Computed values

Formula, Space group, System, measured, Functional, Remark, Result
O impurity in Al41Ga5In2N48, -, -, -, HSE (32% exact exchange), -, energy over the unstrained binaries 30 meV per cation
CsCl-type RuSi, -, (110) surface, -, DFT (PBE), -, surface energy 1.60 J/m²
LiIrB, Fddd, (011) surface, -, DFT (PBE), -, surface energy 1.56 J/m²
tetragonal La2AlGe, No. 119, -, -, DFT (PBE), -, volume 27.9 Å³ per atom
β-GaO(OH), No. 31, -, GaO(OH) (Pnma): volume = 8.19 Å³/atom (diffraction), DFT (r2SCAN), -, volume 7.8 Å³ per atom
"GaSb, doped with 10^17.6 cm⁻³ Zn, grown at 500 °C with anion share 0.55", -, -, -, HSE (33% exact exchange) defect energies with PBEsol corrections in mass action, -, log10 of the holes per cm³ 17.59
orthorhombic DyOs2AlC, No. 63, -, -, DFT (r2SCAN), 4f moments left out, net moment 0.00 μB per atom
Rb3MgH5, P4/mmm, -, -, DFT (r2SCAN), -, density 2.71 g/cm³; energy above competing phases 1 meV/atom; cohesive energy 2.05 eV/atom
Zr2Ru3Sb2, R3m, no spin, -, r2SCAN+rVV10, -, density 9.50 g/cm³; cohesive energy 6.08 eV/atom
quartz-type BAsO4, No. 152, -, -, DFT (r2SCAN), -, computed least direct gap 5.28 eV
CaZn25OS25, R3, -, -, DFT (r2SCAN), -, net moment 0.00 μB per atom
trigonal ThCu2P2, No. 164, -, -, r2SCAN+rVV10, -, density 7.82 g/cm³; cohesive energy 5.23 eV/atom